Computed values

DSH gives BaAg2Se2 [I4/mmm] a computed direct gap Eg,dir of 1.711 eV. r2SCAN meta-GGA gives Ca2Ag3Au [R-3m, No. 166] a ΔEf of -0.37 eV per atom. r2SCAN meta-GGA predicts that NbTi2CN2 [Amm2, No. 38] has a ΔEf of -1.03 eV per atom. DD-r2SCANH+SOC gives SrYAuS3 [Cmcm, No. 63] a computed direct gap Eg,dir of 2.907 eV. r2SCAN meta-GGA gives Al4S2TeSe3 [P1] an electron band mass of 0.39 m₀. PBEsol+U predicts that EuVNiAs2 [I-4m2, No. 119] has a mean density of states in a window of roughly ±0.2 eV centred on EF of 0.575 states/eV per atom, a spin polarization near the Fermi level of 66.69 % and a maximum site-projected spin moment of 6.736 μB. r2SCAN+SOC gives SrYIr4 [F-43m, No. 216] a cell volume per atom of 18.5 Å3/atom. r2SCAN meta-GGA predicts that Pb7S5SeTe [R3m, No. 160] has an incompressibility of 54 GPa. optB88-vdW predicts that MgTiIrZn [F-43m, No. 216] (remark: without LO-TO splitting) has a highest Γ-point phonon frequency of 302 1/cm. r2SCAN meta-GGA gives Ag5Sn [C2] (-1% biaxial strain in the (100) plane) (remark: without LO-TO splitting) a highest Γ-point phonon frequency of 160 1/cm. DFT (PBEsol) predicts that Nb5Cr [Cmmm] (remark: without LO-TO splitting) has a highest Γ-point phonon frequency of 247 1/cm. r2SCAN meta-GGA predicts that AgInSn [I4mm, No. 107] has a cell volume per atom of 22.9 Å3/atom. r2SCAN meta-GGA gives WVSiN [Pmm2, No. 25] a cell volume per atom of 12.1 Å3/atom. r2SCAN meta-GGA predicts that TaHf2Mo3Al2 [C2, No. 5] (on the lattice of TaNb2Mo3Al2) has a mean density of states in a window of roughly ±0.2 eV centred on EF of 0.978 states/eV per atom. r2SCAN meta-GGA gives CaGeF6 [Fm-3m] (remark: doubtful) a hole effective mass mh* harmonically averaged over directions of 4.613 m₀. DFT (PBEsol) predicts that SrZn2MgGa [I4mm] has a cell volume per atom of 21.7 Å3/atom. r2SCAN meta-GGA predicts that gamma-Sr2GeSe4 has a ΔEf of -1.51 eV per atom. RS-DDH gives MgY2GeO6 [R-3, No. 148] a computed direct gap Eg,dir of 7.400 eV. r2SCAN meta-GGA gives ZnP2 [Pna21] (on the lattice of HgP2) an average nearest-neighbor distance of 2.313 Å and a Zn-site bond length averaged over the 4 nearest neighbours of 2.530 Å. DFT-LDA gives SrAlF6 [Fm-3m, No. 225] a mean density of states in a window of roughly ±0.2 eV centred on EF of 1.554 states/eV per atom, a Voigt–Reuss–Hill shear modulus of 17.58 GPa, an isotropic Young's modulus in the Voigt–Reuss–Hill (VRH) scheme of 48.08 GPa, an elastic stiffness constant C11 of 150.0 GPa, an elastic stiffness constant C12 of 15.76 GPa and an elastic stiffness constant C44 of 3.76 GPa. HSE06 hybrid DFT gives WZrTa2Ge2 [I4mm] a computed bandgap of 0.00 eV. DFT (PBEsol) gives Zn3SiAl [P6_3mc, No. 186] a lowest ω_opt(Γ) (< 0 if imaginary) of 22.87 1/cm. WC gives NbAuB [P-62m] (remark: doubtful: it includes the strain energy of another functional's geometry) a ΔEf of -0.01 eV per atom. r2SCAN-L gives Nb2AuC [R-3m, No. 166] (+1.5% biaxial strain in the (10-10) plane) a cell volume per atom of 15.4 Å3/atom. HISS predicts that SiSnO4 [Cmmm] has a computed bandgap of 5.42 eV. DFT (PBEsol) predicts that Eu2O2Se [P-3m1] (-2% uniaxial strain along [11-20]) has an average strain perpendicular to the loading direction of 0.697 %. HSEsol gives Cs2KMoBr6 [Fm-3m, No. 225] a cell volume per atom of 35.8 Å3/atom. DFT (PBEsol) predicts that rock-salt CaTe has a cell volume per atom of 31.1 Å3/atom. When it is measured, the volume is 31.93 Å³/atom (diffraction). HSE06+D3(BJ) predicts that PdNO2Br6 [Cmmm, No. 65] (at 1.5 GPa) has a lowest ω_opt(Γ) (< 0 if imaginary) of -70.87 1/cm. DFT (PBEsol) predicts that dhcp Pd [P6_3/mmc, No. 194] (+1.6% uniaxial strain along [11-20], other dimensions held) (remark: without LO-TO splitting) has a highest Γ-point phonon frequency of 223 1/cm. MACE-MPA-0 (machine-learned potential) gives Sr2PtO4 [Cmmm, No. 65] a ΔEf of -2.04 eV per atom. r2SCAN meta-GGA gives Ca2Au2PSb [P3m1] (at 4 GPa) a volumetric change of -6.410 %.